InScCdO4 in R3m, #160 by HSEsol => calculated widest gap near the Fermi level 2.615 eV, calculated gap between filled and empty levels 2.615 eV
rutile GeO2 in P4_2/mnm, #136 by PBE0@PBE => calculated widest gap near the Fermi level 4.312 eV, calculated gap between filled and empty levels 4.312 eV; vs experiment: band gap 4.68 eV (rutile)
MgScGaO4 in Imma, neutral Ga vacancy, 28-atom cell by HSEsol => calculated widest gap near the Fermi level 2.709 eV, calculated gap between filled and empty levels 0.000 eV, net spin moment of the cell 3 μB, largest spin moment on one atom 0.440 μB
ordered Sn0.5Si0.5C in P-4m2, #115, neutral Si vacancy, periodic cell with 32 atoms by r2SCAN => calculated widest gap near the Fermi level 0.469 eV, calculated gap between filled and empty levels 0.000 eV
ScInGa2O6 in R3, #146, In-site Sn, substitution level 1/4 by vdW-DF2 => calculated widest gap near the Fermi level 2.600 eV, calculated gap between filled and empty levels 0.000 eV
Sb2STe2 in R3m, #160, S-site Br, substitution level 1/7 by PBE+D3(BJ) => calculated widest gap near the Fermi level 0.326 eV, calculated gap between filled and empty levels 0.000 eV
ordered Mg0.25Zn0.75O in P3m1, #156, O-site N (site 4 of 4), substitution level 1/16 by r2SCAN => calculated widest gap near the Fermi level 1.079 eV, calculated gap between filled and empty levels 0.000 eV; vs experiment: Mg0.25Zn0.75O (alloy, wurtzite, P63mc): band gap 3.8 eV (film, 300 K, optical absorption)
K2S in Fm-3m, As substituting for S, 1 in 8 by r2SCAN => calculated widest gap near the Fermi level 1.612 eV, calculated gap between filled and empty levels 0.000 eV
CuAu-ordered Ga0.5Al0.5N by HSE06@PBE => calculated widest gap near the Fermi level 4.177 eV, calculated gap between filled and empty levels 4.177 eV
BiSb3Se6, 2D form by PBEsol => calculated widest gap near the Fermi level 0.527 eV, calculated gap between filled and empty levels 0.527 eV
Mg2SnS4 in Pnma, #62, Mg-site Au (site 1 of 2), substitution level 1/8 by HSE06@PBE (remark: doubtful) => calculated widest gap near the Fermi level 0.809 eV; vs experiment: undoped Mg2SnS4 (orthorhombic, Pnma): band gap 2.05 eV (approximate)
hexagonal GaN, neutral native Ga interstitial, biaxially strained by +0.75% in the (0001) plane, cell of 36 atoms by r2SCAN => calculated widest gap near the Fermi level 1.288 eV, calculated gap between filled and empty levels 0.000 eV; vs experiment: undoped GaN (wurtzite, P63mc): band gap 3.4 eV (at Γ)
ordered Mg0.5Zn0.5O in P3m1, #156, Zn-site Cu (site 1 of 2), substitution level 1/8 by HSE06 => calculated widest gap near the Fermi level 1.553 eV, calculated gap between filled and empty levels 0.000 eV, net spin moment of the cell 1 μB, largest spin moment on one atom 0.618 μB; vs experiment: Mg0.5Zn0.5O (alloy, P63mc): band gap 4.5 eV (film)
InGa2Al3As6 in Pm by HSE06 => calculated widest gap near the Fermi level 1.620 eV, calculated gap between filled and empty levels 1.620 eV
rocksalt KCl, K-site Na, substitution level 1/16 by PBE+D3(BJ) => calculated widest gap near the Fermi level 5.123 eV, calculated gap between filled and empty levels 5.123 eV; vs experiment: undoped KCl (Fm-3m): band gap 8.5 eV
β-K2CO3 in C2/c by PBEsol => calculated widest gap near the Fermi level 3.924 eV, calculated gap between filled and empty levels 3.924 eV
Ga3Al2As5 in Cm, Ge substituting for Ga (site 1 of 3), 1 in 9 by LDA => calculated widest gap near the Fermi level 0.235 eV, calculated gap between filled and empty levels 0.000 eV; vs experiment: Al0.40Ga0.60As (alloy, F-43m): band gap 1.92 eV (film, 296 K, band-edge photoluminescence peak energy, composition by AES)
MoPO5 in P4/n, #85 by r2SCAN => calculated widest gap near the Fermi level 1.945 eV, calculated gap between filled and empty levels 1.042 eV
ordered KTa0.5Nb0.5O3 in P4mm, #99 by PBE => calculated widest gap near the Fermi level 1.581 eV, calculated gap between filled and empty levels 1.581 eV; vs experiment: KTa0.5Nb0.5O3 (alloy): band gap 3.6 eV
ordered W0.25Mo0.75S1.5Se0.5 in Pmm2, #25, Se-site Bi, substitution level 1/4 by HSE06 => calculated widest gap near the Fermi level 0.621 eV, calculated gap between filled and empty levels 0.000 eV, net spin moment of the cell 0.999 μB, largest spin moment on one atom 0.218 μB
monoclinic ZrO2 in P2_1/c, #14, O-site Cl (4-fold site), substitution level 1/16 by PBEsol => calculated widest gap near the Fermi level 3.376 eV, calculated gap between filled and empty levels 0.036 eV; vs experiment: undoped ZrO2 (P21/c): band gap 5.5 eV
ordered SnS1.5Se0.5 in P3m1, #156, S-site Br (site 2 of 3), +1% (0001) epitaxial strain, dopant fraction 1/12 by r2SCAN+rVV10 => calculated widest gap near the Fermi level 0.782 eV, calculated gap between filled and empty levels 0.000 eV
WMoSe2Te2 in P3m1 by HSE06 => calculated widest gap near the Fermi level 0.710 eV, calculated gap between filled and empty levels 0.710 eV
ordered Sb2Se1.25S1.75 in Pm, #6 by r2SCAN => calculated widest gap near the Fermi level 1.225 eV, calculated gap between filled and empty levels 1.225 eV
ordered KCl0.6Br0.4 in C2/m, #12, neutral Br vacancy, periodic cell with 30 atoms by HSE06@PBE => calculated widest gap near the Fermi level 4.353 eV, calculated gap between filled and empty levels 0.430 eV, net spin moment of the cell 1 μB, largest spin moment on one atom 0.006 μB
GeSi13 in Cm, neutral Ge-on-Si antisite (site 4 of 13), 42-atom cell by mBJ => calculated widest gap near the Fermi level 1.274 eV, calculated gap between filled and empty levels 1.274 eV
SnSe2 in I-42d by PBEsol => calculated widest gap near the Fermi level 1.298 eV, calculated gap between filled and empty levels 1.298 eV; vs experiment: SnSe2 (P-3m1): band gap 1.0 eV
wulfenite (PbMoO4), Mo-site W, substitution level 1/4 by SCAN => calculated widest gap near the Fermi level 3.019 eV, calculated gap between filled and empty levels 3.019 eV
calcite-type GaBO3 by LDA => calculated widest gap near the Fermi level 3.672 eV, calculated gap between filled and empty levels 3.672 eV
zincblende AlP in F-43m, #216, neutral P vacancy, periodic cell with 54 atoms by r2SCAN+D3(BJ) (remark: doubtful) => calculated widest gap near the Fermi level 1.311 eV; vs experiment: undoped AlP (F-43m): band gap 2.52 eV
S in P3_221, #154 by PBE0 => calculated widest gap near the Fermi level 4.422 eV, calculated gap between filled and empty levels 4.422 eV; vs experiment: S (orthorhombic, Fddd): band gap 2.6 eV
ScAlN2 in P4/mmm, neutral Al vacancy, 64-atom cell by LDA => calculated widest gap near the Fermi level 0.572 eV, calculated gap between filled and empty levels 0.000 eV